cubic cadmium sulphide (F4̄3m, no. 216), pressurized to 3 GPa | GGA-PBE | mean atomic volume: 24.8 Å^3/atom; vs measured: CdS (F-43m) at ambient pressure: volume 24.81 Å³/atom (diffraction)
KNaFeF₄ (I4mm, no. 107), -2% [001] uniaxial strain | SevenNet-l3i5+D3(BJ) (machine-learned potential) | mean atomic volume: 15.1 Å^3/atom
Mg2LaNi9 (R-3m) | GGA-PBEsol | mean atomic volume: 13.2 Å^3/atom
CaMnCo₁₀ (P6/mmm, no. 191) | GGA-PBE | mean atomic volume: 13.3 Å^3/atom
Bi2Ti2O7 (Fd-3m) | MACE-MPA-0 (machine-learned potential) | mean atomic volume: 12.7 Å^3/atom
In₃AsSb₂ (Imm2, no. 44), pressurized to 2 GPa | PET-OMat-S (machine-learned potential) | mean atomic volume: 32.6 Å^3/atom
ZrWN2 (P-3m1) | GGA-PBE | mean atomic volume: 11.2 Å^3/atom
HfFe6Ge6 (P6/mmm) | GGA-PBE | mean atomic volume: 13.7 Å^3/atom; vs measured: volume 13.48 Å³/atom (diffraction)
Ba2LaNbO6 (C2/m) | MACE-MPA-0 (machine-learned potential) | mean atomic volume: 16.7 Å^3/atom; vs measured: volume 15.61 Å³/atom (300 K, diffraction)
RhNi (R3̄m, no. 166) | GGA-PBEsol | mean atomic volume: 12.3 Å^3/atom
ordered W₀.₅Mo₀.₅O₃ (P4/mmm, no. 123), pressurized to 2.5 GPa | r²SCAN | mean atomic volume: 13.6 Å^3/atom
MgZnGa₄O₈ (F4̄3m, no. 216), (110) biaxial strain, ε = +2.4% | SevenNet-l3i5 (machine-learned potential) | mean atomic volume: 11.1 Å^3/atom